Computed values

Within r2SCAN+D3(BJ), InAl3P2Sb2 (Pm) is found to have a calculated smallest direct gap of 0.383 eV.
ordered Si0.375Ge0.625 (Cm) (under biaxial strain of +0.5% in the (001) plane) was studied in PET-OMat-S (machine-learned potential), where its energy relative to the unstrained cell equals 0.536 meV/atom and its mean in-plane stress, positive in tension equals 0.740 GPa.
Cd3NiO4 (I4mm) (in the unit cell of Cd3PbO4) was studied in r2SCAN+rVV10, where its calculated band gap equals 0.00 eV.
Within DFT-LDA, BaTaS3 (P63/mmc) (in the unit cell of BaTiS3) is found to have a density of states within about 0.2 eV of the Fermi level of 0.291 states/eV per atom.
In experiments on GaTe0.5Se0.5 (alloy, monoclinic, C2/m), the band gap is 1.8 eV (nanostructure, photoluminescence). Within HSE06@PBE, ordered GaTe0.5Se0.5 (P-6m2) is found to have a calculated smallest direct gap of 0.750 eV.
Within vdW-DF-C09, InSi2VO8 (I-4m2) is found to have an energy of formation of -2.32 eV/atom.
Within SevenNet-l3i5+D3(BJ) (machine-learned potential), HgZnSSe (R3m) (at 4 GPa) is found to have a lowest optical phonon at the zone centre (negative if imaginary) of 23.39 cm⁻¹.
Within DFT-LDA, FeCoPtNi (P4mm) is found to have a density of states within about 0.2 eV of the Fermi level of 1.038 states/eV per atom, a mean Fermi velocity of 2.418 10⁵ m/s, a spin polarisation near the Fermi level of -56.36 % and a largest spin moment on one atom of 2.715 μB.
LiAsNF (R3m) was studied in PET-MAD-S 1.6+D3(BJ) (machine-learned potential), where its volume equals 12.0 Å³/atom.
Within GGA-PBEsol, Mn5Si3 (P63/mcm) (in the unit cell of Nb5Si3) is found to have a net moment of 1.77 μB/atom.
Within GGA-PBE, CuMnS2 (R-3m) (remark: not the ground state) is found to have a volume of 15.5 Å³/atom.
ordered Ga0.5Al1.5O3 (R3) was studied in PBE+D3, where its hole mass (harmonic mean over directions) equals 1.814 m_e.
Within PET-OMAD-S (machine-learned potential), ScCu2 (I4/mmm) is found to have an energy of formation of -0.25 eV/atom.
Sc3Ga2AlN6 (P3m1) (under biaxial strain of +3% in the (0001) plane) was studied in MACE-MPA-0 (machine-learned potential), where its energy relative to the unstrained cell equals 13.59 meV/atom and its mean in-plane stress, positive in tension equals 5.272 GPa.
Within GGA-PBEsol, ordered AuGa1.75Al0.25 (Amm2) is found to have an energy of formation of -0.30 eV/atom.
Within PBE+D3, a two-dimensional crystal of SnSSe (ε_biax = +6% in plane) (remark: doubtful) is found to have an ionization energy of 6.49 eV.
Within GGA-PBE, ZrTiVSi3 (Amm2) is found to have a density of states within about 0.2 eV of the Fermi level of 0.475 states/eV per atom.
Experiment gives Mn3Ga (I4/mmm) an ordered moment of 2 μB (powder, for Mn, neutron diffraction). Within WC, Mn3Ga (Pm-3n) (remark: not the ground state; doubtful) is found to have a density of states within about 0.2 eV of the Fermi level of 1.420 states/eV per atom, a spin polarisation near the Fermi level of 32.30 % and a largest spin moment on one atom of 0.377 μB.
Within GW (G₀W₀@PBE), ordered Hf0.25Zr0.75O2 (Cmmm) is found to have a calculated band gap of 4.82 eV.
SnAs (Fm-3m) (in the unit cell of SnP) was studied in GGA-PBEsol, where its calculated band gap equals 0.00 eV.
Within r²SCAN, B1 SrTe (under biaxial strain of -1.6% in the (001) plane) (remark: without LO-TO splitting) is found to have a top optical phonon of 130 cm-1.
Within GGA-PBEsol, HfSiC2 (P3m1) is found to have a volume of 13.0 Å³/atom.
La2ZnPbO6 (P4/mmm) was studied in GGA-PBEsol, where its density equals 7.873 g/cm³, its mean distance to the nearest neighbour equals 2.154 Å, its lattice constant a equals 4.069 Å, its lattice constant c equals 8.235 Å and its mean distance from the Pb site to its 6 nearest neighbours equals 2.061 Å.
Within GGA-PBE, delafossite AuAlO2 (R-3m) is found to have a density of 9.263 g/cm³, a mean distance to the nearest neighbour of 1.989 Å, a lattice constant a of 2.932 Å, a lattice constant c of 18.49 Å and a mean distance from the Au site to its 2 nearest neighbours of 2.132 Å.
Within GGA-PBEsol, AuCuSn2 (P-3m1) (ε_biax = +3% in the (10-10) plane, all other strains zero) is found to have a mean distance to the nearest neighbour of 2.730 Å, a shortest distance from Sn to its first shell of neighbours of 2.765 Å and a longest distance from Sn to its first shell of neighbours of 2.879 Å.
When unstrained Cr3Si (A15, Pm-3n) is measured, the band gap is 0 eV (metallic, no gap). Within GGA-PBEsol, Cr3Si (Pm-3n) (+2.25% shear strain between [110] and [001]) is found to have a calculated band gap of 0.00 eV.
YSc6InN8 (Cmmm) was studied in GGA-PBE, where its mean electron mass equals 0.27 m_e.
Experiment gives Ba (Im-3m) a volume of 63.44 Å³/atom (300 K, diffraction). Ba (Im-3m) was studied in revPBE, where its volume equals 66.9 Å³/atom.
Within AM05, a two-dimensional crystal of InS is found to have an electron affinity of 4.41 eV.
When MgTiO3 (R-3) at ambient pressure is measured, the volume is 10.25 Å³/atom (diffraction). Within DFT-LDA, MgTiO3 (P4mm) (under an applied pressure of 5 GPa) is found to have a volume of 11.1 Å³/atom.
Within r²SCAN, PX-phase PbTiO3 (ε_biax = -2.25% in the (110) plane, all other strains zero) is found to have a hole mass (harmonic mean over directions) of 1.298 m_e.
KBiHf2S6 (P4/mmm) was studied in GGA-PBE (remark: doubtful: the gap is so narrow that the bands may be inverted), where its mean electron mass equals 0.30 m_e.